DFT results

NiAgCu3 in Imm2, #44 (ε_biax = -3% in the (001) plane) was studied in AM05, where its density of states within about 0.2 eV of the Fermi level equals 0.469 states/eV per atom.
Sr2PtSe in R-3m, #166 was studied in PBEsol (remark: doubtful), where its static dielectric constant equals 15.2.
MgZnIn in P-62m (on the lattice of MgZnAl) was studied in revTPSS, where its density of states within about 0.2 eV of the Fermi level equals 0.334 states/eV per atom.
Pb2GeSSe2 in I4mm was studied in MACE-MPA-0 (machine-learned potential), where its formation energy equals -0.42 eV per atom.
molybdenum diboride (MoB2) in Pmmn, #59 was studied in PET-OMAD-S (machine-learned potential), where its formation energy equals -0.38 eV per atom. Experimentally, MoB2 (hexagonal, P6/mmm) has a formation enthalpy of -96.2 kJ/mol (298 K).
Within r²SCAN, 9R-barium ruthenate (remark: without LO-TO splitting) is found to have a highest zone-center phonon frequency of 645 cm⁻¹. In experiments on it, the highest zone-centre phonon is 625 cm⁻¹ (9-layer polytype, single crystal, 300 K, Raman scattering).
tellurium dioxide (TeO2) in C2, #5 was studied in AFQMC, where its cohesive energy equals 3.595 eV/atom. Experimentally, TeO2 (P41212) has a cohesive energy of 241.8 kcal/mol, or 3.495 eV per atom.
zirconium(IV) nitride (Zr3N4) in R-3m, #166 (+1.6% (0001) biaxial strain, out-of-plane dimension fixed) was studied in HSE06, where its calculated smallest direct gap equals 2.046 eV. Measurements on unstrained Zr3N4 (cubic Th3P4 type, I-43d) find a band gap of 1.6 eV (direct; spectroscopy combined with theory, soft X-ray spectroscopy).